## MgZn2-type HfAl₂, neutral boron at an interstitial site (Bᵢ), Al-rich case, periodic cell with 36 atoms
PBE results
E_form: 2.18 eV

## triclinic Zr₂Ta₅C₇ in P1̄, neutral carbon-site vacancy (VC) (site 1 of 4), supercell size: 28 atoms, reference: pure elements
r²SCAN results
E_form: 1.02 eV

## β-tin silicon, (001) face, 8.6 Å thick film
SCC-DFTB (tight binding) results
surface energy σ: 1.10 J/m2
expt.: Si (Fd-3m): surface energy = 1.23 J/m² ({111} implied)

## alpha-aluminum, neutral nitrogen at an interstitial site (Nᵢ), simulation box of 27 atoms
LDA results
remark: doubtful: the k-mesh, or the interpolation on it, may be too coarse
DOS within ~0.4 eV of EF: 0.374 states/eV per atom

## 3C-silicon carbide, (110) face, 10.8 Å layer with hydrogen surface passivation
PBE results
calculated energy band gap: 1.81 eV
expt.: bulk SiC (F-43m): band gap = 2.3 eV

## orthorhombic Li₉Bi₂Sb in Immm
WC results
remark: doubtful: it includes the strain energy of another functional's geometry
Li₃Sb–Li₃Bi mixing energy (Fm3̄m endmembers as reference): 1.213 meV/atom

## Al3P2As, (100) film, about 8 Å thick ({110} on the underlying cubic axes), with Sb for the outermost As
HSE06 results
VBM depth below vacuum: 6.00 eV

## In2Bi in P63/mmc, (11-20) surface, 5.5 Å film
PBE results
surface energy σ: 0.26 J/m2

## monoclinic NbMnGe₄ in C2/m, (100) face, 4.2 Å thick film
PBE results
DOS within ~0.2 eV of EF: 0.745 states/eV per atom
spin polarization near the Fermi level: 0.49 %
maximum site-projected spin moment: 2.917 μB

## OsPt4 in R-3m
PBEsol results
unit-cell edge length a: 2.755 Å
unit cell dimension c: 33.73 Å
density ρ: 21.80 g cm⁻³
mean nearest-neighbour (NN) spacing: 2.713 Å
min. internuclear distance: 2.685 Å

## orthorhombic Mn₃ZnCo₂Ga₂N₂ in Fmmm
PBE results
remark: doubtful
net magnetic moment μ: 0.49 μB per atom

## hexagonal GdH₃O₃
PBE results
maximum site-projected spin moment: 6.792 μB

## Cs2SeBr6 in Fm-3m, Ca substituting for Cs, 1 in 8
PBEsol results
remark: doubtful
substitutional energy: -0.31 eV

## tetragonal PdAu₂Ag₂Sb in P4̄m2
PBEsol results
DOS within ~0.4 eV of EF: 0.406 states/eV per atom

## Zn3CdSe4O12 in P-1
PBEsol results
remark: doubtful
mh* (harmonic average over directions): 2.588 m_0

## KF in Fm-3m, (001) surface, 15.9 Å film
PET-MAD-S 1.6+D3(BJ) (machine-learned potential) results
surface energy σ: 0.34 J/m2